First-principles data

- M'-O₄TaY (010), 11.1 Å film: PBE computed electronic band gap 4.1 eV; vs experiment: O4TaY (P2/c): optical gap = 5.1 eV (at an unstated temperature, from absorption and luminescence, on a powder)
- AgCrP₂Se₆ in C2, monoclinic, two-dimensional crystal, 2 layers: rev-vdW-DF2 (remark: doubtful) directionally averaged hole effective mass (harmonic mean) 1.179 m₀
- AuSn₂ (001) in I4/mmm, tetragonal, 19.4 Å film: LDA DOS within ~0.2 eV of EF 0.377 states/eV per atom
- Pb₄SnTe₅ (112̄0) in R3̄m, rhombohedral, 4.5 Å film: r²SCAN mean NN distance 3.016 Å, slab thickness between the outermost nuclei 2.402 Å, smallest interatomic separation 2.943 Å
- Pd2TeSe3 in P21, sheet, 2 layers: rev-vdW-DF2 cleavage energy Ecl 0.5 J/m2
- CdI2-type FeI₂, two-dimensional crystal, 2 layers: LDA magnetization M 1.3 μ_B/atom
- BiGeSbSe₄, two-dimensional crystal: LAK (remark: doubtful) E_vac − E_VBM 5.8 eV
- ordered W₀.₅Mo₀.₅SSe in P6̄m2, hexagonal, neutral native Se interstitial, 24-atom cell: vdW-DF-cx computed occupied-unoccupied gap 0.000 eV
- Ge-I (110), 18.3 Å film, hydrogen-capped: r²SCAN nucleus-to-nucleus film thickness excluding hydrogen atoms 15.96 Å, minimum pair distance r_min (H atoms omitted) 2.435 Å
- low quartz (O₂Si): PBEsol volume 13 Å^3/atom; vs experiment: volume = 13.03 Å³/atom (diffraction)
- BaSrO2 in P4/mmm: PW91 electron band mass 0.52 m₀
- cubic GeTe (100) in Fm3̄m, cubic, 6.0 Å film: r²SCAN E_vac − E_VBM 4.0 eV
- ordered Ge₀.₂₅Si₀.₇₅C in P3m1, trigonal, substitutional As impurity at the C site (site 4 of 4), 1 in 16: PET-OMAD-S (machine-learned potential) substitution energy 2.8 eV
- CdCl₆Hf in R3, rhombohedral: MACE-MPA-0+D3(BJ) (machine-learned potential) lowest optical-branch frequency at the BZ center (negative for an imaginary mode) 42.45 cm-1
- Na (001) in Pm3̄n, cubic, 4.1 Å film: PBE slab thickness between the outermost nuclei 3.248 Å
- Cd₂GaP₄Ta in Pmm2, orthorhombic, substitutional Ge impurity at the Ga site, 1 in 4: LDA (remark: doubtful: the moment doesn't fit the electron count, so bands are partly filled on this k-mesh) total magnetization of the cell 0.686 μ_B, largest local spin magnetic moment μ_spin 0.152 μ_B
- ordered AlP₀.₅As₀.₅ (110) in Pmn2₁, orthorhombic, 6.8 Å film: r²SCAN surface energy per unit area 0.8 J/m2
- PtS₂Se₂Sn in C2/m, monoclinic, two-dimensional crystal, 3 layers: HSE06@PBE computed electronic band gap 1.0 eV
- ordered In₀.₇₅Ga₀.₂₅Se in P3m1, trigonal, substitutional Sn impurity at the Ga site, 1 in 4: HSE06 computed width of the largest electronic gap close to EF 0.406 eV, computed occupied-unoccupied gap 0.000 eV
- orthorhombic SnTi₃ (001), 4.7 Å film: PBE DOS within ~0.2 eV of EF 1.935 states/eV per atom
- HgGeSb2 in R3m, (11-20) surface, 9.0 Å film: PBEsol (remark: doubtful) DOS within ~0.2 eV of EF 0.219 states/eV per atom
- GaInO₃ in Cm, monoclinic: PBEsol volume 12 Å^3/atom; vs experiment: GaInO3 (P63/mmc): volume = 11.42 Å³/atom (diffraction)
- 2H-MoTe2 in P63/mmc, neutral Te interstitial, 24-atom cell, Te-rich: rev-vdW-DF2 (remark: doubtful: the cells may differ in a second way, such as a distortion that only some of them made, so their differences needn't come from the stated change) formation energy E_f 2.9 eV
- Rb3KH2F2 in I4/mmm, neutral Rb vacancy (next to 4 F and 2 H), 32-atom cell: revPBE+D3(BJ) (remark: doubtful: the moment doesn't fit the electron count, so bands are partly filled on this k-mesh) total magnetization of the cell 0.790 μ_B, largest local spin magnetic moment μ_spin 0.173 μ_B